DFT results

At the r2SCAN level, Zn2CrP2O9 in C2 shows a largest local magnetic moment (spin contribution) of 2.110 μB.

According to PBE, HgCd3S2Se2 in P3m1 (+2% biaxial strain in the (0001) plane) has a V/N of 28.9 Å³ per atom.

According to PET-OMAD-S (machine-learned potential), copper thiophosphate in No. 26 has a V/N of 17.3 Å³ per atom. Experiment gives Cu3PS4 (Pmn21) a volume of 17.52 Å³/atom (diffraction).

At the MACE-MPA-0 (machine-learned potential) level, wurtzite indium antimonide (at 0.5 GPa) (remark: without LO-TO splitting) shows a top zone-centre optical mode of 176 1/cm. In experiments on InSb (zinc blende, F-43m) at ambient pressure, the highest zone-centre phonon is 180 cm⁻¹ (Raman spectroscopy).

According to PBEsol+D3(BJ), Cd3MgS2Se2 in No. 35 has a hole eff. mass (directional harmonic avg.) of 0.331 m₀.

At the HSE06@PBE level, a two-dimensional (2D) nanosheet of Ga3Se2S (+3% biaxial strain in its plane) shows a calculated lowest direct band-gap energy E_dir of 2.166 eV.

At the PET-OMat-S+D3(BJ) (machine-learned potential) level, Mo2Se3Te in No. 156 (+1.5% biaxial strain in the (0001) plane) shows a V/N of 21.3 Å³ per atom.

According to PBE, Sr3TiRuO7 in No. 107 (on the lattice of Sr3HfRuO7) (remark: doubtful) has a total magnetic moment per atom of 0.17 μB per atom.

At the GW (G0W0 from PBE) level, Li2O in Fm-3m shows a calculated band gap E_g of 7.25 eV. In experiments on Li2O (Fm-3m), the band gap is 8.0 eV.

At the PBE+D3(BJ) level, Al2TeSe in No. 160 shows a V/N of 27.5 Å³ per atom.

According to PBEsol, selenium in No. 221 has a V/N of 21.6 Å³ per atom. Experiment gives Se (P21/c) a volume of 30.28 Å³/atom (diffraction).

According to PBE, CoPtSi2 in No. 4 has an electronic density of states near the Fermi level (within about 0.2 eV) of 0.399 states/eV per atom.

At the PBEsol level, B-niobium pentoxide in No. 15 shows an electron band mass of 1.20 m₀. Experiment gives Nb2O5 (α) an electron mass of 4 m_e (oxygen-deficient, n-type, Seebeck effect).

According to LDA, Co7Ge2Si2 in No. 156 (+1% biaxial strain in the (10-10) plane) has an electronic density of states near the Fermi level (within about 0.4 eV) of 1.084 states/eV per atom, a spin polarization near the Fermi level of -11.32 %, a largest local magnetic moment (spin contribution) of 0.467 μB, an E_strain of 2.085 meV atom⁻¹ and a mean in-plane stress σ_∥ (positive = tensile) of 3.038 GPa.

At the r2SCAN level, Mg2ZnHgSTe3 in No. 25 (-0.5% biaxial strain in the (001) plane) shows a V/N of 29.7 Å³ per atom.

According to PBEsol, MgCu2-type ZrV2 (-1.2% biaxial strain in the (001) plane) has a lowest optical-branch frequency at the BZ center (negative for an imaginary mode) of 108.7 1/cm.